Simulation summary

According to r²SCAN, GeSi2S6 (C2/c) (remark: without LO-TO splitting) has a highest zone-center phonon frequency of 569 cm-1.
Measurements on Ge0.5Si0.5 (diamond-type random alloy, Fd-3m) find a highest zone-centre phonon of 490 cm⁻¹ (film, 300 K, Raman scattering). At the r²SCAN level, ordered Ge0.5Si0.5 (Pmma) (remark: without LO-TO splitting) shows a highest zone-center phonon frequency of 486 cm-1.